formula & space group & measured & functional & V/N [Å³ per atom] \\
\hline
BaCa$_4$Se$_5$ & No. 166 & - & r²SCAN+rVV10 & 27.7 \\
zinc sulphide (ZnS) & No. 136 & ZnS (8-layer polytype, P63mc): volume = 19.71 Å³/atom (diffraction) & r2SCAN meta-GGA & 20.6 \\
Ba$_3$F$_{12}$Rh$_2$ & No. 224 & - & r²SCAN+rVV10 & 15.9 \\
Hf$_4$Se$_8$Zn & No. 216 & - & r²SCAN+rVV10 & 23.9 \\
Al$_2$O$_6$Se & No. 150 & - & r2SCAN meta-GGA & 8.9 \\
Al$_4$W & No. 8 & - & r2SCAN meta-GGA & 15.8 \\
Cl$_2$Sr$_2$Te$_5$ & No. 14 & - & rev-vdW-DF2 & 30.9 \\
SrCa6Pd3O12 & P1 & - & r2SCAN meta-GGA & 12.9 \\